Q: What does BEEF-vdW give for a Co5Cu2(11-20) slab in R-3m (6.2-Å-thick slab)?
A: The net magnetic moment μ is 1.2 μ_B/atom.

Q: What does rev-vdW-DF2 give for CrSb3SeS7 in R3m?
A: The net magnetic moment μ is 0.1 μ_B/atom.

Q: What does DFT-r2SCAN give for the (100) surface of manganese aluminum (MnAl) in Pmma (8.5-Å-thick slab)?
A: The net magnetic moment μ is 1.6 μ_B/atom.

Q: What does DFT-PBEsol give for a ScNbCo2(110) slab in P4/mmm (6.4-Å-thick slab)?
A: The net magnetic moment μ is 0.1 μ_B/atom.

Task: estimate the DFT-PBEsol result for Fe3Ni2 in Pmna.
Answer: net magnetic moment μ 1.8 μ_B/atom
Experiment gives Fe0.6Ni0.4 (alloy, Fm-3m) a saturation moment per atom of 1.673 μB (5 K, SQUID magnetometry).

Task: estimate the DFT-PBEsol result for the (11-20) surface of NaCrSe2 in R3m (5.6 Å film).
Answer: net magnetic moment μ 0.8 μ_B/atom

Task: estimate the DFT-PBEsol result for CoPt2Ni3 in P-3m1.
Answer: net magnetic moment μ 0.7 μ_B/atom

Q: What does DFT-PBEsol give for Mn4RhCo3 in I4/mmm?
A: The net magnetic moment μ is 2.0 μ_B/atom.